Simulation summary

crystal & space group & case & method & remark & result & lab value \\
\hline
chalcopyrite AgGaS$_2$ & I$\bar{4}$2d, #122 & - & r2SCAN meta-GGA & doubtful: two programs disagree under PBEsol & calculated direct gap E$_g$,dir 1.539 eV & band gap = 2.76 eV (298 K) \\
rhombohedral Pb$_4$HgS$_5$ & R$\bar{3}$m, #166 & - & vdW-DF & - & calculated direct gap E$_g$,dir 0.781 eV & - \\
tetragonal BaCuPO$_4$ & I$\bar{4}$, #82 & - & HSE06 hybrid DFT & doubtful: it relaxed to a cell whose proportions differ from the given one's by over 8% & calculated direct gap E$_g$,dir 3.256 eV & - \\
AgNaIn2Te4 & I-4 & on the lattice of AgCuIn2Te4 & AM05 & - & calculated direct gap E$_g$,dir 1.064 eV & - \\
rhombohedral LiBi$_2$NbO$_6$ & R3, #146 & - & BEEF-vdW & - & calculated direct gap E$_g$,dir 3.337 eV & - \\
CaPbMo2O8 & I-4 & - & DFT-LDA & - & calculated direct gap E$_g$,dir 3.273 eV & - \\
tetragonal AgInS$_2$ & - & (001) in-plane biaxial strain of +2.25% & PBE0-1/3 & - & calculated direct gap E$_g$,dir 2.775 eV & unstrained AgInS2 (chalcopyrite, I-42d): band gap = 1.87 eV (direct) \\
B3Sb2As & P3m1 & - & HSE12 & - & calculated direct gap E$_g$,dir 2.026 eV; hole conductivity effective mass (directional harmonic mean) 0.213 mₑ & - \\
monoclinic Ga$_2$Al$_4$P$_3$As$_3$ & Cm, #8 & - & DFT-LDA & - & calculated direct gap E$_g$,dir 1.437 eV & - \\
rhombohedral MgO & R3m, #160 & - & HSE06 hybrid DFT & - & calculated direct gap E$_g$,dir 5.247 eV; median energy of optical transitions 11.58 eV & MgO (Fm-3m): band gap = 7.67 eV (ground-state structure, not zinc-blende; at Γ) \\
trigonal MgHgCdS$_3$ & P3m1, #156 & - & r2SCAN meta-GGA & - & calculated direct gap E$_g$,dir 1.016 eV & - \\
tetragonal Cd$_2$SeTe & P$\bar{4}$m2, #115 & +2% uniaxial deformation along [100] & r2SCAN meta-GGA & - & calculated direct gap E$_g$,dir 0.883 eV & - \\
tetragonal MgZnO$_2$ & I4$_1$/amd, #141 & - & DFT (PBEsol) & - & calculated direct gap E$_g$,dir 3.085 eV & MgZnO2 (alloy, P63mc): band gap = 4.5 eV (film) \\
rhombohedral InGaZnO$_4$ & R3m, #160 & (11$\bar{2}$0) in-plane biaxial strain of -3% & HSE06 hybrid DFT & - & calculated direct gap E$_g$,dir 3.057 eV & unstrained InGaZnO4 (R-3m): band gap = 3.5 eV (single crystal) \\
cubic SrTiO$_3$ & - & (111) in-plane biaxial strain of +2.4% & HSE06 hybrid DFT & - & calculated direct gap E$_g$,dir 3.418 eV & unstrained SrTiO3 (cubic perovskite, Pm-3m): smallest direct gap = 3.75 eV (Γ-Γ) \\
orthorhombic SrCaZnP$_2$ & Cmc2$_1$, #36 & (001) in-plane biaxial strain of -2% & DFT (PBEsol) & - & calculated direct gap E$_g$,dir 1.020 eV & - \\
TlSe-type InTe & - & - & HISS & - & calculated direct gap E$_g$,dir 0.476 eV; median energy of optical transitions 3.494 eV & band gap = 0.4 eV (tetragonal TlSe-type, 77 K, scanning tunnelling spectroscopy) \\
trigonal In$_3$AlP$_3$As & P3m1, #156 & (0001) in-plane biaxial strain of -1.5% & TASK & - & calculated direct gap E$_g$,dir 1.714 eV & - \\
Cd3Zn3S2Se4 & Cm & - & HSEsol & - & calculated direct gap E$_g$,dir 1.887 eV & - \\
tetragonal Sn$_2$ZrPbO$_6$ & P4mm, #99 & at a pressure of 5 GPa & DFT (PBEsol) & - & calculated direct gap E$_g$,dir 2.262 eV & - \\
rhombohedral B$_5$PAs$_4$ & R3m, #160 & - & GW (G0W0@r²SCAN) & - & calculated direct gap E$_g$,dir 3.443 eV & - \\
monoclinic Cd$_3$Zn$_2$Te$_5$ & Cm, #8 & (100) in-plane biaxial strain of -1.6% & HSE06 hybrid DFT & doubtful: the k-mesh, or the interpolation on it, may be too coarse & calculated direct gap E$_g$,dir 1.725 eV & Zn0.40Cd0.60Te (alloy, F-43m): band gap = 1.84 eV (film, 4.5 K, exciton photoluminescence plus binding energy) \\
SnAsSe & Pnna & - & HSE06 hybrid DFT & - & calculated direct gap E$_g$,dir 2.053 eV & - \\
trigonal NaLiZnO$_2$ & P3m1, #156 & uniaxial [0001] strain of -3.6%, laterally clamped & HSE06 hybrid DFT & - & calculated direct gap E$_g$,dir 3.532 eV; hole conductivity effective mass (directional harmonic mean) 1.114 mₑ; strain energy E$_s$ 6.488 meV per atom; uniaxial stress (tension positive) -5.098 GPa & - \\